DFT results

At the SevenNet-0 (machine-learned potential) level, Cs₂Pb₂ICl₃Br₂ (space group #69) shows a formation energy of -1.5 eV per atom.

According to PBEsol, NbMoSe₃Te (space group #156) has a near-Fermi-level density of states (DOS, window half-width ≈ 0.4 eV) of 0.450 states/eV per atom.

According to MACE-MPA-0 (machine-learned potential), magnesium metasilicate (MgSiO₃) (space group #12) has an isotropic shear modulus μ (Hill approximation) of 57.25 GPa, a VRH Young's modulus of 154.4 GPa, a max. Γ phonon freq. (computed cell) of 951.0 cm^-1, a Poisson's ratio νH in the Hill approximation of 0.348, a longitudinal wave velocity of the polycrystalline aggregate of 8.344 km/s and a transverse elastic wave velocity in the polycrystal of 4.025 km/s. Experiment gives MgSiO3 (Pbca) a Poisson's ratio of 0.215 (295 K, Voigt-Reuss-Hill average of measured elastic constants). Experiment gives MgSiO3 (bridgmanite, Pnma) a shear modulus of 184.2 GPa. Experiment gives MgSiO3 (perovskite, Pnma) a longitudinal speed of sound of 10.7 km/s (300 K) and a transverse speed of sound of 6.7 km/s (isotropic aggregate value). Experiment gives MgSiO3 (phase not stated) a Young's modulus of 90 GPa (ceramic).

According to CHGNet 0.3.0 (machine-learned potential), the (001) face of halite (common salt) (5.6 Å thin film) has a surface energy per unit area of 0.1 J/m2. In the lab, it shows a surface energy of 0.3 J/m² ((001) face, extrapolated to 0 K, cleavage or contact angle).

According to PBE+D3, the (100) surface of CaHgF4 (space group Cmmm) (10.9 Å film) has a VBM depth below vacuum of 7.6 eV.

At the r2SCAN level, MgZn₅Se₆ (space group #25) shows a cell length a of 4.037 Å, a lattice parameter b of 12.13 Å and a cell parameter along the c axis of 5.712 Å.

At the PBEsol level, NbP (space group I41md) shows a volume of 16 Å³ per atom.

At the PBEsol level, the (010) surface of TaPtAl2 (space group Pmc21) (11.3 Å film) shows a nearest-neighbor distance averaged over all atoms of 2.640 Å, a film thickness (nucleus to nucleus) of 9.699 Å and a minimum distance between any two atoms of 2.567 Å.

At the PET-MAD-S 1.6 (machine-learned potential) level, HfTiSi₄ (space group #22) (remark: without LO-TO splitting) shows a maximum zone-center phonon frequency (no LO-TO splitting) of 382 cm^-1.

According to PBE, Na2LiN3O6 (space group Imm2) has a volume of 13 Å³ per atom.

At the PBEsol level, a film with its surfaces parallel to the (100) planes of LaCoSi (ca. 8 Å thick, in the ordered crystal's own setting, outermost Si sites occupied by Sn) shows a WF of 3.2 eV.

According to PBEsol, a LiCuClBr(11-20) slab (space group #156) (5.8 Å thin film) has a surface energy per unit area of 0.1 J/m2.

According to PBE, Ba2ZrTiO6 (space group Fm-3m) has a static εr of 385.

At the PBEsol level, a CeRu₂Si₂(100) slab (space group #139) (4.2 Å thin film) shows a surface energy per unit area of 2.2 J/m2.

At the PBE level, an InAl₂(10-10) slab (space group #164) (15.9 Å thin film) shows a nearest-neighbor distance averaged over all atoms of 2.860 Å, a film thickness (nucleus to nucleus) of 14.59 Å and a minimum distance between any two atoms of 2.763 Å.

At the r2SCAN level, C15b MgCu₄Sn shows a cell length a of 6.990 Å. Experimentally, it has a = 7.044 Å (cubic, ordered Cu2Mg (C15) type, X-ray diffraction).

At the PET-OMat-S (machine-learned potential) level, In₃Al₂P₃As₂ (space group #8) shows a lowest optical phonon frequency at Γ (imaginary shown as negative) of 49.56 cm^-1.

According to HSE06@PBE, a neutral Mg vacancy in MgGeN2 (space group P3m1) (36-atom cell) (remark: doubtful) has a total spin magnetic moment of the cell of 2 Bohr magnetons.

At the PBE+D3(BJ) level, Ga₃AlAs₄ (space group #8) shows a calculated width of the largest electronic gap close to EF of 0.500 eV and a calculated HOMO-LUMO energy gap ΔEHL of 0.500 eV. Measurements on Ga0.75Al0.25As (alloy, F-43m) find a band gap of 1.81 eV (film, 300 K, direct, reflectivity).

According to PBEsol, the (11-20) surface of AlCu (space group P-6m2) (6.9 Å film) has a WF of 4.2 eV.

According to PBEsol, neutral antisite Pd on the Cu sublattice in Pd₃Cu (space group #139) (32 atoms/cell) (remark: doubtful) has a near-Fermi-level density of states (DOS, window half-width ≈ 0.4 eV) of 1.120 states/eV per atom.

At the PBEsol level, a PtNiSi₂(010) slab (space group #26) (5.8 Å thin film) shows a surface energy per unit area of 2.3 J/m2.

According to PBEsol, B incorporated on the Si sublattice (site 2 of 6) in C₂Si₃ (space group #8) (x_B = 4.17%) has a near-Fermi-level density of states (DOS, window half-width ≈ 0.4 eV) of 0.076 states/eV per atom.

According to PBE+D3(BJ), a freestanding sheet of monoclinic indium(II) selenide (space group #12) (number of layers: 1) has a calculated smallest direct gap of 2.013 eV. Experimentally, bulk InSe (layered) has a smallest direct gap of 1.42 eV (optical).